Simulation summary

At the PET-MAD-S 1.6+D3(BJ) (machine-learned potential) level, GeSi4C7 in P-6 (remark: doubtful: it relaxed to a cell whose proportions differ from the given one's by over 8%) shows a volume per atom of 14 Å3/atom.

At the PBE+U level, HoEu2Co8Al in P63/mmc shows a lattice constant a of 5.090 Å and a lattice parameter c of 16.52 Å.

At the TPSS level, LuGaO3 in P63/mmc (+1% (0001) biaxial strain, out-of-plane dimension fixed) shows a calculated lowest direct bandgap of 2.904 eV.

At the PBEsol level, CoNiF4 in P21/c (uniaxial strain ε = -2.25% along [010]) shows a max. atomic spin moment ms of 2.603 μB, a strain energy per atom of 0.945 meV atom⁻¹ and a σ_uniaxial (tensile > 0) of -0.996 GPa.

According to LDA, anti-K2NiF4-type Ca4As2O has a calculated band-gap energy of 1.1 eV.

According to HSE06, a sheet of SnCdSSe (+1.6% biaxial strain in its plane) (remark: doubtful) has a VBM depth below vacuum of 4.7 eV.

According to LDA, CdI2 in R-3m has a bulk modulus of 22 GPa. Measurements on CdI2 (phase not stated) find a bulk modulus of 17.4 GPa.

According to AM05, ScInN2 in R-3m ((0001) in-plane biaxial strain of +1.5%) has a strain energy per atom of 6.848 meV atom⁻¹ and a mean in-plane stress (negative in compression) of 6.026 GPa.

At the r2SCAN level, Cu2S in P43212 (-0.5% uniaxial strain along [110]) shows a calculated band-gap energy of 0.9 eV. As measured, unstrained Cu2S (P21/c) has a band gap of 1.2 eV (indirect).

At the PBE level, W3Mn3C in Fd-3m shows a net spin moment of 0.2 μB/atom.

At the r2SCAN level, Ca3SiSe in Imma (-1% biaxial strain in the (001) plane) shows a frequency of the lowest Γ-point optical mode (negative values denote imaginary frequencies) of -67.94 cm-1.

At the LDA level, Al2NP in P3m1 shows a formation energy of -0.8 eV atom⁻¹.

At the PBE level, Co2ZrSi2 in I4/mmm ((110) in-plane biaxial strain of -2%) shows a lattice constant a of 3.729 Å, a lattice parameter c of 9.481 Å, a theoretical density of 6.685 g/cc, an average nearest-neighbour interatomic distance of 2.347 Å, a distance from cobalt to the closest atom in its first coordination shell of 2.224 Å and a longest Co–X distance (X = first-shell neighbor) of 2.224 Å.

According to mBJ, Zr3TiO8 in Amm2 (at 12 GPa) (remark: doubtful) has a CBM effective mass of 1.79 m_e.

At the PET-MAD-S 1.6 (machine-learned potential) level, Sr2ZnMoO6 in Fm-3m (pressure: 7.5 GPa) shows a volume per atom of 12 Å3/atom. Experimentally, Sr2ZnMoO6 (I4/m) at ambient pressure has a volume of 12.46 Å³/atom (diffraction).

According to PBE, CsAuAgCl3 in Ama2 (+2.4% biaxial strain in the (001) plane) has a hole effective mass (harmonic mean over directions) of 3.667 m_e, a strain energy per atom of 1.294 meV atom⁻¹ and a mean in-plane stress (negative in compression) of 0.232 GPa.